DFT results

AM05 gives CaAl2ZrO6 [P4/mmm] (in the unit cell of SrAl2ZrO6) a calculated Eg of 1.71 eV.
HSE gives CaRhPdGe2 [I-4m2] a calculated Eg of 0.00 eV.
r2SCAN+rVV10 predicts that InB2N2Sb [P3m1] has a calculated Eg of 0.00 eV.
vdW-DF-C09 predicts that TaNbIr6 [P-6m2] (+1.5% biaxial strain in the (0001) plane) has a calculated Eg of 0.00 eV.
HSE06+D3 gives C4F6 [R-3m] a calculated Eg of 7.71 eV.
rVV10 gives C4H10N2S4 [P21/c] (at 6 GPa) a calculated Eg of 0.00 eV.
optB88-vdW predicts that La4Au3Cu [Pmm2] has a calculated Eg of 0.00 eV.
HSE12s predicts that Sc5Pt4Sn [P4/mmm] has a calculated Eg of 0.00 eV.
r²SCAN gives PtPdGe2 [Pmn21] (+1.5% biaxial strain in the (001) plane) a calculated Eg of 0.00 eV.
WC predicts that TiZrCN [P4/mmm] has a calculated Eg of 0.00 eV.
GGA-PBEsol gives NaLi2Ba3SbBi2 [Ima2] a calculated Eg of 0.60 eV.
rev-vdW-DF2 gives InB4N2As3 [R3m] (in the unit cell of InB4N2P3) a calculated Eg of 0.00 eV.
HSE gives PdPt4 [C2/m] (at 12 GPa) a calculated Eg of 0.00 eV.
MS2 gives SrAlGeH [P3m1] a calculated Eg of 0.93 eV.
HISS predicts that Mn5Pd [P-3m1] (in the unit cell of Co5Pd) has a calculated Eg of 0.00 eV.
DD-r2SCANH predicts that cubic TlBr [Pm-3m] has a calculated Eg of 3.18 eV. In the lab, it shows a band gap of 2.68 eV.